- WVC₂ (Pmm2): LDA (remark: doubtful: it includes the strain energy of another functional's geometry) E_f -0.18 eV atom⁻¹
- CdAlGaTe₄ (I-4): LDA E_f -0.40 eV atom⁻¹
- Mg₆Al₂ScGaO₁₂ (Pm): GGA-PBEsol E_f -2.71 eV atom⁻¹
- TaNb₂W₃C₅ (Cm): r²SCAN E_f -0.31 eV atom⁻¹
- PtNiAl3 (P3m1): SevenNet-0 (machine-learned potential) E_f -0.81 eV atom⁻¹
- ordered Hf₀.₅Zr₀.₅C (P4/mmm): r²SCAN E_f -1.10 eV atom⁻¹
- rutile TiO₂: MACE-MPA-0+D3(BJ) (machine-learned potential) E_f -3.22 eV atom⁻¹; vs experimental value: formation enthalpy = -943.9 kJ/mol (298 K, CODATA review of thermochemical data)
- K₂AgInCl₆ (Fm-3m): PET-OMAD-S (machine-learned potential) E_f -1.36 eV atom⁻¹
- ordered Cd₀.₇₅Zn₀.₂₅S₀.₅Se₀.₅ (Cm): PET-OMAD-S (machine-learned potential) E_f -0.62 eV atom⁻¹
- ZrSe₂ (P2₁/c): PET-MAD-S 1.6 (machine-learned potential) E_f -1.48 eV atom⁻¹
- Mg2SiGeO6 (Cm): TPSS (remark: doubtful: it includes the strain energy of another functional's geometry) E_f -2.49 eV atom⁻¹
- ordered Ga₀.₅Al₀.₅Sb₀.₅As₀.₅ (Cm): GGA-PBE E_f -0.28 eV atom⁻¹
- tetradymite-type Sb2SeTe2 (R-3m), sheet, 1 layer: PBE+D3(BJ) E_f -0.10 eV atom⁻¹
- MoPBr (P6₃mc): PBE+D3(BJ) E_f -0.31 eV atom⁻¹
- monoclinic ZrO2 (P21/c): GGA-PBE (remark: doubtful: it includes the strain energy of another functional's geometry) E_f -3.47 eV atom⁻¹; vs experimental value: formation enthalpy = -1100.6 kJ/mol (baddeleyite)
- LaPt₂Zn (P6₃/mmc): GGA-PBE (remark: doubtful: it includes the strain energy of another functional's geometry) E_f -0.93 eV atom⁻¹